Co2MnNiB2 (Fmm2) / PBEsol+DMFT / largest lasting magnetic moment of any d shell in the paramagnetic regime 2.621 μ_B / largest instantaneous d-shell magnetic moment 3.025 μ_B
MgNiSi (P4/nmm) / AM05 / V/N 14.9 Å3/atom
K2TiF4Cl2 (C2/m) / HSE06 / density 2.485 g/cm³ / mean nearest-neighbor separation 2.184 Å / unit cell dimension a 12.19 Å / b lattice parameter 5.902 Å / unit-cell edge length c 5.077 Å / cell angle beta (conventional cell) 92.99 °
MgZnSe2 (P-4m2) / HSE06 / V/N 24.7 Å3/atom
AuGaSe2 (P-4m2) / PBEsol / lowest optical-branch frequency at the BZ center (negative for an imaginary mode) -28.41 cm-1
Ga4Te3Se (P3m1), at 3 GPa / M08-HX / computed energy band gap 2.89 eV
RbTaF6 (Fm-3m), +1% axial strain in the [111] direction / PBEsol / V/N 26.1 Å3/atom
Sr3Si5 (P-62m) / WC / density of states N(E) averaged over approximately EF ± 0.2 eV 0.383 states/eV per atom
Sr2LaCu (P4mm) / PBEsol / basal-plane resistivity scaling figure of merit (ρ0λ) 18.59 10⁻¹⁶ Ω m² / ρλ figure of merit for c-axis transport 22.71 10⁻¹⁶ Ω m² / Hill-averaged Poisson ratio 0.262 / polycrystalline P-wave velocity 2.950 km/s / speed of sound (shear waves, polycrystal) 1.675 km/s / ΘD (elastic) 169.6 K
Hg4Se3Te (R3m) / r2SCAN / V/N 31.0 Å3/atom
LiSr2NS (P4/mmm) / PBEsol / isotropic shear modulus μ (Hill approximation) 40.08 GPa / isotropic Young's modulus in the Voigt–Reuss–Hill (VRH) scheme 97.53 GPa / elastic constant C11 141.8 GPa / elastic constant C12 32.67 GPa / elastic constant C13 15.91 GPa
TaH (Cccm) / PBEsol / λe-ph 0.301 / electron mean free path (EMFP) at 300 K 15.00 nm
TlAsF6 (R-3) / r2SCAN (remark: doubtful: two programs disagree under PBEsol) / unit cell dimension a 7.471 Å; vs experimental value: a = 7.508, c = 7.674 Å (single crystal, 200 K, single-crystal X-ray diffraction)
Sc2CrAuC (P4/mmm), at p = 4 GPa / PBEsol / net magnetic moment μ 0.31 μB/atom
CuGaSeTe (Cc) / PET-OMat-S (machine-learned potential) / V/N 25.3 Å3/atom
Na3AgBr3I (Pm-3m) / PBEsol (remark: doubtful: the cell and its end members may not have kept one structure) / enthalpy of mixing ΔH_mix from the Pm-3m end members Na4Br3I and Ag4Br3I 33.68 meV atom⁻¹